PBE0 predicts that monoclinic RbAuI₃ (space group C2/m) has a theoretical band gap of 2.23 eV. Experiment gives RbAuI3 (C2/m) a band gap of 1.11 eV (distorted double perovskite, monoclinic, powder absorption spectroscopy). HSE06+D3 predicts that monoclinic CuCd(SeO₃)₂ (space group P2₁/c) has a volume of 13.8 Å³ per atom. In experiments on it, the volume is 14.13 Å³/atom (293 K, diffraction). optB86b-vdW predicts that Rb2CuCl4 (space group Cmce) has a bulk modulus of 18 GPa. BEEF-vdW gives cubic LiCu₃TiS₄ (space group P4̄3m) a theoretical band gap of 1.54 eV. Experiment gives it a band gap of 2.23 eV (powder, diffuse reflectance). BLYP gives hexagonal Ta₄AlC₃ (space group P6₃/mmc) a volume of 13.3 Å³ per atom. When it is measured, the volume is 12.64 Å³/atom (293 K, diffraction). vdW-DF3-opt2 gives CaMg2Bi2 (space group P-3m1) a volume of 29.7 Å³ per atom. Experiment gives CaMg2Bi2 (P-3m1) a volume of 29.76 Å³/atom (diffraction). DFT-HSE06 predicts that B2 RhAl (space group Pm3̄m) has a lattice constant a of 2.969 Å. Measurements on it find a = 2.99 Å (CsCl type). r2SCAN+rVV10 gives A15 Nb3Pb (space group Pm-3n) a lattice constant a of 5.335 Å. Experiment gives it a = 5.27 Å (Cr3Si type). DFT-r2SCAN predicts that monazite SmPO₄ has an electronic permittivity of 3.31. BEEF-vdW predicts that monoclinic RbAuCl₄ (space group C2/c) has a lattice constant a of 12.744 Å, a lattice constant b of 6.065 Å, a lattice constant c of 10.458 Å and a cell angle β of 102.16 degrees. In the lab, it shows b = 5.902 Å (crystal structure determination, on the paper's own axes). vdW-DF-cx gives cubic GdPt₂ (space group Fd3̄m) a lattice constant a of 7.633 Å. When it is measured, a = 7.577 Å (C15 Cu2Mg type). optB88-vdW gives cubic Ni₂HfGa (space group Fm3̄m) an energy of formation of -0.55 eV per atom. revPBE+D3 gives Ca3Al2Si3O12 (space group Ia-3d) a lattice constant a of 11.868 Å. Experiment gives Ca3Al2Si3O12 (Ia-3d) a = 11.851 Å (grossular, synthetic end member). DFT-r2SCAN gives scheelite-type KIO₄ a theoretical band gap of 3.14 eV. AM05 predicts that hcp Zn (remark: the same as without the splitting, since it has no polar mode) has a highest phonon at Γ with LO-TO splitting of 148 cm⁻¹. OFR2 gives defect chalcopyrite CdGa₂S₄ (space group I4̄) a theoretical least direct gap of 2.38 eV. In experiments on CdGa2S4 (I-4), the smallest direct gap is 3.44 eV (direct, optical absorption). DFT-HSE06 gives hexagonal Hg₃AsS₄Br (space group P6₃mc) a theoretical band gap of 2.53 eV. In the lab, Hg3AsS4Br (P63mc) shows a band gap of 2.43 eV (optical absorption). vdW-DF2 predicts that Na3Si17 (space group Fd-3m) has a lattice constant a of 15.037 Å. Experiment gives Na3Si17 (Fd-3m) a = 14.717 Å (single crystal, X-ray diffraction from). BLYP predicts that trigonal Cu₃Mg(OH)₆Cl₂ (space group P3̄m1) has an energy of formation of -1.06 eV per atom. DFT-PBE gives claudetite (As₂O₃) (space group P2₁/c) a lattice constant b of 14.273 Å, a lattice constant c of 7.118 Å and a cell angle β of 126.93 degrees. Experiment gives it b = 12.885 Å (single crystal, 293 K, synchrotron single-crystal diffraction, on the paper's own axes). r2SCAN0 predicts that zinc blende AlP (space group F4̄3m) has a Debye temperature of 578 K. As measured, it has a Debye temperature of 687 K (300 K). rVV10 gives B2 CsCl an isotropic shear modulus of 12.2 GPa, an isotropic Young's modulus of 30.8 GPa, an isotropic Poisson's ratio of 0.265, an elastic constant C11 of 40.5 GPa, an elastic constant C12 of 12.5 GPa and an elastic constant C13 of 12.5 GPa. Experiment gives CsCl (Pm-3m) a shear modulus of 9.91 GPa (CsCl type, 293 K, Hill average from single-crystal constants, ultrasonic pulse), a Young's modulus of 25 GPa, a Poisson's ratio of 0.27 (cubic, polycrystal, 293 K), a C11 of 36.7 GPa (single crystal, 300 K) and a C12 of 9 GPa. B3LYP gives cubic AlN (space group F4̄3m) a volume of 10.5 Å³ per atom. Experimentally, AlN (P63mc) has a volume of 10.43 Å³/atom (diffraction). BEEF-vdW predicts that ErVO4 (space group I41/amd) has an isotropic shear modulus of 52.0 GPa, an isotropic Young's modulus of 137 GPa, an isotropic Poisson's ratio of 0.322, an elastic constant C11 of 231 GPa, an elastic constant C12 of 44.6 GPa and an elastic constant C13 of 83.1 GPa. Experiment gives it a C11 of 256.6 GPa (Brillouin scattering), a C12 of 53 GPa (Brillouin scattering) and a C13 of 79 GPa (Brillouin scattering). HSEsol gives ε-TeI₄ a theoretical band gap of 2.45 eV. revPBE predicts that Sr2InNbO6 (space group P21/c) has an energy of formation of -2.44 eV per atom. DFT-PBEsol predicts that delta′-LiAl₃ (space group Pm3̄m) has an isotropic shear modulus of 45.5 GPa, an isotropic Young's modulus of 111 GPa, an isotropic Poisson's ratio of 0.224, an elastic constant C11 of 136 GPa, an elastic constant C12 of 32.9 GPa and an elastic constant C13 of 32.9 GPa. r2SCANh gives MnSO4 (space group Cmcm) a spin moment of Mn of 4.23 μB. As measured, it has an ordered moment of 4.8 μB (for Mn, at 4.2 K, by neutron diffraction, on a polycrystal). G0W0 from r2SCAN gives orthorhombic BiO(IO₃) (space group Pca2₁) (at the r2SCAN+rVV10 geometry) a theoretical band gap of 3.91 eV. Experiment gives BiO(IO3) (Pca21) an optical gap of 3.13 eV (orthorhombic, powder, indirect, Tauc plot, UV-vis diffuse reflectance). MS2 gives α-InCl (space group P213) an energy of formation of -0.82 eV per atom. Experimentally, it has a formation enthalpy of -186 kJ/mol, or -0.964 eV/atom (cubic). LAK gives LaIr3 (space group R-3m) an energy of formation of -0.60 eV per atom. rev-vdW-DF2 gives NiCr2O4 (space group Fd-3m) a volume of 10.1 Å³ per atom. Experiment gives it a volume of 10.24 Å³/atom (302 K, diffraction).